crystal; space group; case; functional; remark; volume [Å³ per atom]; experiment
half-Heusler YPdBi; F-43m; -; r²SCAN; -; 25; -
tetragonal ordered W0.5Mo0.5O3; P4/mmm; under 8 GPa; PET-OMat-S (machine-learned potential); -; 14; -
monoclinic Bi3Sb; Cm; uniaxial strain ε = +0.75% along [100]; MACE-MPA-0 (machine-learned potential); -; 36; -
AlSbO4; P-421m; -; CHGNet 0.3.0 (machine-learned potential); -; 11; -
FeCl2; C2/m; -; rev-vdW-DF2; not the ground state; 21; FeCl2 (R-3m): volume 21.91 Å³/atom (diffraction)
HfTi3MoN5; R3m; -; SevenNet-l3i5 (machine-learned potential); -; 10; -
tetragonal LiCaMg2; P4/mmm; -; SCAN; -; 26; -
ZnSiSb2; P3m1; -; PET-OMAD-S (machine-learned potential); -; 27; -